Calculated properties

Compound & Space group & System & experiment & Method & Remark & Result \\
\hline
InS & Pnnm & - & band gap 1.9 eV (single crystal, 300 K, optical measurements) & Hartree-Fock & - & calculated E$_{gap}$ 8.0 eV \\
Sc$_2$GaAl & Pmma & - & - & DFT (PBEsol) & - & bulk modulus 82 GPa \\
LaYO$_3$ & R-3 & - & - & GAM & - & average volume per atom 17 Å3/atom \\
CsKAuP & P2$_1$/m & at 4 GPa & - & DFT (PBEsol) & doubtful & static relative permittivity 13 \\
Pb$_2$Nb$_2$O$_7$ & Cmc2$_1$ & - & - & DFT (PBEsol) & - & bulk modulus 87 GPa \\
HfRuFeAl & F-43m & - & - & PET-OMat-S (machine-learned potential) & - & bulk modulus 171 GPa \\
Sr$_4$ZnS$_5$ & I4/mmm & - & - & WC & - & reciprocal of the direction-averaged inverse hole effective mass 0.793 m_0 \\
Ge$_3$Pb$_{11}$ & R3m & - & - & DFT (r2SCAN) & - & heat of formation 0.2 eV atom⁻¹ \\
Li$_2$ScAlO$_4$ & I-42m & - & - & DFT (PBEsol) & - & lowest ω$_{opt}$(Γ) (< 0 if imaginary) 257.8 cm-1; direction-averaged optical dielectric constant 3.327; lattice thermal conductivity (κ$_{xx}$ + κ$_{yy}$ + κ$_{zz}$)/3 at room temperature 16.40 W/(m K); lattice thermal conductivity κ$_⊥$ (normal to c) at room temperature 18.54 W/(m K); lattice thermal conductivity in the c direction at room temperature 12.12 W/(m K); average lattice thermal conductivity of the isotopically pure crystal at room temperature 16.50 W/(m K) \\
ZrPbTe & P4/nmm & - & - & DFT (PBEsol) & without LO-TO splitting & maximum zone-center phonon frequency (no LO-TO splitting) 200 cm-1 \\
ZrTaSi & I4/mmm & - & - & PET-MAD-S 1.6 (machine-learned potential) & - & average volume per atom 18 Å3/atom \\
Na$_2$PtBr$_6$ & R-3 & - & - & rVV10 & - & polycrystalline shear modulus in the Voigt-Reuss-Hill approximation 9.07 GPa; Hill-averaged Young's modulus 23.61 GPa; C11 35.70 GPa; C12 14.96 GPa; C13 13.77 GPa; C33 25.34 GPa \\
Zn3C & R-3m & - & - & DFT (PBEsol) & - & calculated E$_{gap}$ 0.0 eV \\
V$_4$InC$_2$Sb & P-6m2 & - & - & DFT (PBEsol) & - & bulk modulus 148 GPa \\
Y2LuAlO & P4/mmm & at 5 GPa & - & DFT (PBEsol) & - & mean density of states in a window of roughly ±0.2 eV centred on E$_F$ 0.532 states/eV per atom \\
wurtzite-kesterite Ag$_2$ZnSiS$_4$ & - & under biaxial strain of +3% in the (010) plane & unstrained Ag2ZnSiS4 (Pc): optical gap 3.28 eV & r2SCAN-L & - & calculated E$_{gap}$ 1.8 eV \\
Sr$_2$Ca$_2$AsS$_2$Cl & Imm2 & - & - & DFT (PBEsol) & doubtful & direction-averaged optical dielectric constant 5.965; directionally averaged long-wavelength refractive index 2.442 \\
GeTe & P3m1 & - & - & LDA (VWN) & - & mean density of states in a window of roughly ±0.2 eV centred on E$_F$ 0.111 states/eV per atom \\
GaAl$_3$N$_3$P & Amm2 & - & - & PET-OMat-S (machine-learned potential) & - & Debye temperature (elastic) 655.3 K \\
TaMoW$_8$ & P-1 & - & - & DFT (r2SCAN) & - & mean density of states in a window of roughly ±0.2 eV centred on E$_F$ 0.367 states/eV per atom \\
TiWZn$_4$ & F-43m & - & - & DFT (PBEsol) & - & average volume per atom 14 Å3/atom \\
SiCl$_2$ & Pnma & - & - & rVV10 & - & heat of formation -1.1 eV atom⁻¹ \\
Rb$_2$MgICl$_3$ & Immm & - & - & DFT (r2SCAN) & - & heat of formation -2.0 eV atom⁻¹ \\
SrCr$_2$C$_2$ & I4/mmm & - & - & PBEsol+DMFT & - & max. long-lived d moment (PM state) 0.554 Bohr magnetons; largest instantaneous d-shell magnetic moment 1.958 Bohr magnetons; m*/m$_{band}$ 1.486 \\
VCu$_3$ & I4/mmm & - & - & MACE-MPA-0 (machine-learned potential) & - & average volume per atom 13 Å3/atom \\
W$_2$NiAl$_3$ & R-3m & - & - & hybrid DFT (HSE06) & - & average volume per atom 14 Å3/atom \\
NbCuZn$_2$ & P4/mmm & - & - & DFT (PBEsol) & - & mean density of states in a window of roughly ±0.2 eV centred on E$_F$ 0.384 states/eV per atom; mean Fermi speed 6.503 10⁵ m/s; polycrystalline shear modulus in the Voigt-Reuss-Hill approximation 64.58 GPa; Hill-averaged Young's modulus 169.3 GPa; C11 224.2 GPa; C12 108.2 GPa \\
La$_4$NiPt$_3$Si$_4$ & C2 & at 0.5 GPa & - & DFT (PBEsol) & without LO-TO splitting & maximum zone-center phonon frequency (no LO-TO splitting) 345 cm-1 \\
Bi$_4$Se$_4$Br$_3$Cl & Cm & - & - & rVV10 & - & average volume per atom 32 Å3/atom \\
SrCaAuAs & F-43m & - & - & hybrid DFT (HSE06) & - & electron effective mass 0.15 m_0 \\
CaCuTeF & P4/nmm & biaxially strained by +1.5% in the (001) plane, cell otherwise fixed & - & SevenNet-0 (machine-learned potential) & without LO-TO splitting & maximum zone-center phonon frequency (no LO-TO splitting) 249 cm-1 \\
SrGa$_2$Te$_4$ & I422 & - & SrGa2Te4 (I4/mcm): band gap 0.93 eV (powder, 295 K, diffuse reflectance) & hybrid DFT (HSE06) & - & calculated E$_{gap}$ 1.1 eV \\